DFT results

compound  space group  case  theory  remark  result  experiment
As1 In1 Ni1  No. 129  -  r²SCAN  -  ΔH_f -0.11 eV per atom  -
Mg1 Mn2 O3  No. 71  in the MgCu2O3 lattice  PBEsol+SOC  -  mean density of states in a window of roughly ±0.4 eV centred on E_F 0.341 states/eV per atom; highest spin magnetic moment among all atomic sites 4.103 μB; largest magnitude of the atomic orbital moment μ_L 0.001 μB  -
L12 PtFe3  Pm-3m  -  r²SCAN  -  V/N 13.1 Å³/atom  volume 12.97 Å³/atom (diffraction)
Li6 N1 P1  No. 164  periodic 2/2 multilayer  HSE06  -  calculated band gap 1.12 eV  -
Fe1 Ni1 Pt2  No. 123  (001) in-plane biaxial strain of -0.5%  r²SCAN  -  V/N 13.5 Å³/atom  -
In3 Pb1 Sb3 Sn2  No. 146  -  MACE-MPA-0 (machine-learned potential)  -  bulk modulus B 28 GPa  -
Cd1 O6 Ti1 W1  No. 149  -  evGW0@PBEsol  -  calculated band gap 4.50 eV  -
F6 Li1 Rb1 Zn1  No. 149  in the RbLiHgF6 lattice  HSE06  doubtful: a missing or small moment may come from starting with too little spin, or none  mean density of states in a window of roughly ±0.2 eV centred on E_F 0.961 states/eV per atom  -
Li3 O4 Rh1  No. 65  (010) in-plane biaxial strain of -2%  LDA  -  calculated band gap 0.17 eV  -
Cu1 Ga1 Ir2  No. 225  -  PBEsol  -  lowest ω_opt(Γ) (< 0 if imaginary) 123.9 1/cm  -
PtO2  P63mc  +2% biaxial strain in the (0001) plane, other dimensions held  r2SCAN+D3(BJ)  -  mean NN distance 2.050 Å; shortest Pt nearest-neighbour distance 2.050 Å; longest Pt bond length in the first coordination shell 2.051 Å  -
Cu1 F6 Li1 Sr1  No. 149  -  HISS  -  highest spin magnetic moment among all atomic sites 1.367 μB  -
Ca1 Li2 O4 Ti1  No. 121  -  HSE06  -  calculated E_g^dir 6.371 eV; hole eff. mass (directional harmonic avg.) 3.279 m₀  -
La6IrO12  R-3  +2.4% uniaxial strain along [0001]  HSE06  -  net magnetization 0.16 μB/atom  -
Ge2 Ni1 Pt1 Ti2  No. 160  -  SevenNet-l3i5 (machine-learned potential)  -  bulk modulus B 153 GPa  -
1T-hafnium(IV) selenide  No. 164  (0001) in-plane biaxial strain of -1.2%  HSE06+D3(BJ)  -  calculated band gap 0.96 eV  unstrained HfSe2 (P-3m1): band gap 1.13 eV
Ca2AlTaO6  Fm-3m  -  SevenNet-0 (machine-learned potential)  -  longitudinal wave velocity of the polycrystalline aggregate 7.449 km/s; speed of sound (shear waves, polycrystal) 4.184 km/s; elastic-constant Debye temperature T_D 612.4 K  -
Br4 K1 Na1 Tl2  No. 10  -  HISS+SOC  -  calculated band gap 3.86 eV  -
cubic rhenium(VI) oxide  No. 221  [111] axis strained uniaxially by +1%  PBEsol  -  room-temperature resistivity 5.2 micro-ohm cm  unstrained ReO3 (Pm-3m): resistivity 6.95 μΩ cm (300 K)
Ge1 N4 Sn1 Zn2  No. 82  -  r²SCAN  -  hole eff. mass (directional harmonic avg.) 0.315 m₀  -
Se4 Sn3 Te2  No. 164  -  rVV10  -  mean density of states in a window of roughly ±0.2 eV centred on E_F 0.376 states/eV per atom  -
Ru3 Ta1 W1  No. 63  -  PET-MAD-S 1.6 (machine-learned potential)  -  lowest ω_opt(Γ) (< 0 if imaginary) 53.61 1/cm  -
CdIn4As4Se  R3m  -  r²SCAN  -  ΔH_f -0.46 eV per atom  -
potassium hexafluororuthenate(V) (KRuF6)  No. 148  -  HISS  -  bulk modulus B 7 GPa  -
Rh10NiPt  I4/mmm  -  PBEsol  -  ΔH_mix relative to Rh5Pt (P4/mmm) and Rh5Ni (P4/mmm) -4.316 meV/atom; ν_H 0.271; longitudinal wave velocity of the polycrystalline aggregate 6.115 km/s; speed of sound (shear waves, polycrystal) 3.429 km/s; elastic-constant Debye temperature T_D 478.2 K  -
Sn2Ge3Se6  C2  -  GAM  -  ΔH_f -0.18 eV per atom  -
Ba2 Na1 Sr1  No. 216  in the Ba2SrCa lattice  PBEsol  -  mean density of states in a window of roughly ±0.2 eV centred on E_F 1.492 states/eV per atom; direction-averaged Drude plasma frequency 2.769 eV; ρ × λ (directional average) 20.19 10⁻¹⁶ Ω m²  -
As3 Au4 P1 Sr4  No. 44  -  PBEsol  -  mean As–neighbor distance (2 nearest neighbors) 2.489 Å  -
beta-gallium sesquioxide  -  under 5 GPa  r²SCAN  -  lattice parameter a 12.13 Å; lattice constant b 3.025 Å; unit-cell edge length c 5.789 Å; D_calc 6.037 g/cm³; mean NN distance 1.854 Å; shortest Ga nearest-neighbour distance 1.828 Å  Ga2O3 (beta (monoclinic), C2/m): a = 12.214, b = 3.037, c = 5.798 Å (on the paper's own axes); Ga2O3 (β, C2/m) at ambient pressure: density 5.88 g/cm³ (X-ray density)
Ca1 Fe1 O2  No. 123  -  PBEsol  -  ΔH_f -2.08 eV per atom  -
ordered CdSe0.5Te0.5  No. 59  -  r²SCAN  -  ΔH_f -0.51 eV per atom  -
B4 Pt1 V3  No. 47  -  PET-OMat-S (machine-learned potential)  -  bulk modulus B 255 GPa  -